Benchmark for alpha-KB3H8

### Volume
| source | value | notes |
|---|---|---|
| r2SCAN meta-GGA | 9.82 Å³/atom | calculated |
| expt. | 10.01 Å³/atom | 221 K, diffraction |